VRhGe [F-43m] by r²SCAN => modulus of rigidity (Hill average) 65.91 GPa, polycrystalline Young's modulus (Hill) 176.9 GPa, second-order elastic constant C$_{11}$ 247.6 GPa, second-order elastic constant C$_{12}$ 156.4 GPa, second-order elastic constant C$_{44}$ 84.35 GPa
TaIr5 [Cmmm] by GGA-PBEsol => K$_{0}$ 359 GPa
Lu$_{2}$CS [P6$_{3}$/mmc] by GGA-PBEsol => density 9.653 g/cc, mean NN distance 2.500 angstrom, lattice constant a 3.558 angstrom, c-axis lattice parameter 12.37 angstrom, average nearest-neighbor distance at the 3-coordinate Lu site 2.421 angstrom
Sn$_{2}$O$_{3}$ [P2$_{1}$/c], -2.25% biaxial strain in the (001) plane by PET-OMAD-S (machine-learned potential) => volume per atom 13.5 Å³ per atom
SrLaYAg [P4mm], on the lattice of CaLaYAg by GGA-PBEsol => bulk resistivity at room temperature 63.1 micro-ohm cm
NdTeF [Cmme] by GGA-PBEsol => volume per atom 21.4 Å³ per atom
6H-SiC [P6$_{3}$mc], +1% biaxial strain in the (10-10) plane, other dimensions held by r²SCAN => mean NN distance 1.892 angstrom, minimum first-shell distance around Si 1.891 angstrom, longest Si–neighbour distance in the first coordination sphere 1.911 angstrom
Cd$_{6}$S$_{2}$Te$_{3}$Se [P1], on the lattice of Hg6S2Te3Se by HISS => theoretical bandgap energy 1.85 eV
Nb2CuC [R-3m] by r²SCAN => lowest Γ-point phonon frequency excluding acoustic modes (imaginary reported as negative) 103.2 cm^-1
CaPtWO$_{6}$ [P312] by r²SCAN (remark: doubtful) => average electron effective mass 3.52 mₑ
V$_{2}$Sn [I4/mmm], at 3 GPa by LDA => lowest Γ-point phonon frequency excluding acoustic modes (imaginary reported as negative) 184.2 cm^-1
CaAg$_{2}$Ge$_{2}$ [I4/mmm], +1% uniaxial strain along [110] by HSE06 => volume per atom 20.7 Å³ per atom [expt.: unstrained CaAg2Ge2 (I4/mmm): volume = 20.49 Å³/atom (diffraction)]
triclinic CaGe$_{2}$O$_{5}$, -2% biaxial strain in the (100) plane by GGA-PBEsol => theoretical bandgap energy 2.98 eV
Sr2AuO2Cl [R-3m] by vdW-DF2 => K$_{0}$ 50 GPa
Hf$_{3}$NbCN$_{3}$ [I4mm] by GGA-PBEsol => theoretical bandgap energy 0.00 eV
Cs2KRbCa4Sb4 [I4mm], -1.5% uniaxial strain along [100] by vdW-DF-cx => E$_{strained}$ − E$_{unstrained}$ 0.945 meV atom⁻¹, uniaxial stress (tension positive) -0.495 GPa
SO$_{3}$ [P2$_{1}$/c], +3% shear strain between [001] and [010] by rVV10 => E$_{strained}$ − E$_{unstrained}$ 0.284 meV atom⁻¹, shear stress 0.232 GPa
Y$_{2}$ScInN$_{4}$ [Cmmm], -1% uniaxial strain along [010] by SevenNet-l3i5 (machine-learned potential) => E$_{strained}$ − E$_{unstrained}$ 0.803 meV atom⁻¹, uniaxial stress (tension positive) -1.901 GPa
4H-Ge [P6$_{3}$/mmc], -2.4% uniaxial strain along [11-20], other dimensions held by Tersoff (force field) (remark: without LO-TO splitting) => top zone-centre optical mode 347 cm^-1 [expt.: unstrained Ge (diamond type, Fd-3m): highest zone-centre phonon = 301 cm⁻¹ (Raman scattering)]
PdNi2Al [P4/mmm], -0.5% uniaxial strain along [001] by HSE06 => density of states N(E) averaged over approximately E$_{F}$ ± 0.2 eV 0.235 states/eV per atom, electron spin polarization in an energy window around E$_{F}$ 6.04 %, highest spin magnetic moment among all atomic sites 0.770 μB, E$_{strained}$ − E$_{unstrained}$ 0.161 meV atom⁻¹, uniaxial stress (tension positive) -0.867 GPa
CuInGa$_{4}$S$_{8}$ [P$\bar{4}$2m] by GGA-PBEsol => volume per atom 20.8 Å³ per atom
YZn$_{2}$Ge [P4/mmm] by LDA => elastic Debye temperature θ$_{D}$ 380.9 K
Sr$_{2}$CdO$_{2}$ClBr [I4mm] by MS1 => ΔE$_{f}$ -2.14 eV/atom
Pb$_{3}$Cd$_{2}$S$_{5}$ [R$\bar{3}$m] by GGA-PBEsol => ΔE$_{f}$ -0.55 eV/atom